{"compound": "tetragonal Cu2Be3S5", "space_group": "I-4m2", "method": "PBE", "incompressibility [GPa]": 88}
{"compound": "orthorhombic ordered SiSe0.5S1.5", "space_group": "F222", "method": "r²SCANh", "magnetic moment [μ_B/atom]": 0.0}
{"compound": "orthorhombic ScHf2B2O", "space_group": "Cmmm", "method": "PBE", "shear modulus of elasticity [GPa]": 137.2, "Young's modulus of elasticity [GPa]": 331}
{"compound": "Ca3Ni7B2", "space_group": "R-3m", "experiment": "volume = 13.71 Å³/atom (diffraction)", "method": "PBE", "average volume per atom [Å³/atom]": 14}
{"compound": "trigonal Pt2Al3", "space_group": "P-3m1", "system": "spin-unpolarized", "method": "r²SCAN", "average volume per atom [Å³/atom]": 16}
{"compound": "triclinic NaAuBr4", "space_group": "P-1", "method": "HSE06", "theoretical minimum direct band gap [eV]": 2.26}
{"compound": "orthorhombic LuSBr", "space_group": "Cmcm", "method": "r²SCANh", "average volume per atom [Å³/atom]": 32}
{"compound": "galena (PbS)", "space_group": "Fm-3m", "method": "r²SCAN", "magnetic moment [μ_B/atom]": 0.0}